PBE+D3(BJ) gives CdSnS₃ (R3̄, #148) a lattice constant a of 6.565 Å, a lattice constant c of 17.63 Å, a density of 4.955 g/cm³ and a mean distance to the nearest neighbour of 2.535 Å.
PBEsol gives spinel ZnCo₂S₄ (uniaxial strain ∥ [001]: +3%) an energy relative to the unstrained cell of 5.199 meV/atom and a uniaxial stress, positive in tension of 3.816 GPa.
rev-vdW-DF2 gives W₃MoTe₈ (P6̄m2, #187) (-3% isotropic strain within the (0001) plane) a volume of 24.3 Å³/atom.
r2SCAN predicts that Mg3Al2N4 (C2/c) (+1.2% uniaxial strain along [100]) has a lattice constant a of 9.983 Å, a lattice constant b of 7.198 Å, a lattice constant c of 5.432 Å, a density of 3.112 g/cm³, a mean distance to the nearest neighbour of 1.970 Å and a shortest distance from Mg to its first shell of neighbours of 2.130 Å. When unstrained Mg3Al2N4 (hexagonal) is measured, the density is 3.05 g/cm³.
PBEsol predicts that K6NBr3 (Fm-3m) (on the lattice of K6NI3) has a mean distance to the nearest neighbour of 3.047 Å and a mean distance from the Br site to its first shell of neighbours of 4.043 Å.
PBE+U gives Rb₂CoTe₂O₆ (C2/m, #12) a volume of 18.3 Å³/atom.
LAK predicts that Sr₂LaRuO₆ (R3̄, #148) (+3% isotropic strain within the (112̄0) plane) has a largest spin moment on one atom of 2.135 μB.
HSE06@PBE predicts that wurtzite GaP (P63mc) (+1.5% biaxial strain in the (0001) plane) has a calculated band gap of 1.86 eV. In the lab, GaP (wurtzite, P63mc) shows a band gap of 2.13 eV (nanostructure, 4 K).
rigid-ion Morse (force field) gives Sr₂ZrSnO₆ (P4mm, #99) an elastic constant C44 of 79.06 GPa, a Poisson's ratio (Hill average) of 0.257, a longitudinal speed of sound in a polycrystal of 7.217 km/s, a transverse speed of sound in a polycrystal of 4.125 km/s and an elastic Debye temperature of 566.8 K.
PBE gives MoVC (P3m1) a density of states within about 0.2 eV of the Fermi level of 0.499 states/eV per atom, a mean Fermi velocity of 4.498 10⁵ m/s, a Drude plasma energy (mean over directions) of 4.968 eV, a Drude plasma energy (in the basal plane) of 4.716 eV, a Drude plasma energy (along c) of 5.438 eV and a resistivity times mean free path, ρλ (mean over directions) of 9.808 10⁻¹⁶ Ω m².
SevenNet-0 (machine-learned potential) gives Li₂NbOsO₆ (R3, #146) a lowest optical phonon at the zone centre (negative if imaginary) of 138.6 cm⁻¹.
PBEsol predicts that KLaHfTiO₆ (F4̄3m, #216) (P = 8 GPa) has an electron effective mass of 0.57 m_e.
PBEsol gives Sc₂PbZrO₆ (R32, #155) a lattice constant a of 5.647 Å, a lattice constant c of 13.76 Å, a density of 6.349 g/cm³ and a mean distance to the nearest neighbour of 2.051 Å.
rSCAN gives K₂TaNbO₆ (P4/mmm, #123) (P = 4 GPa) (remark: doubtful) an electron effective mass of 0.42 m_e.
HSEsol gives GaAlO3 (R-3) a calculated smallest direct gap of 6.031 eV. Experiment gives GaAlO3 (alloy, R-3c) a band gap of 6.45 eV (film, XPS energy-loss onset).
PBE0@PBE predicts that MgCdSe₂ (P3m1, #156) (cell parameters taken from MgCdS₂) has a calculated smallest direct gap of 3.396 eV.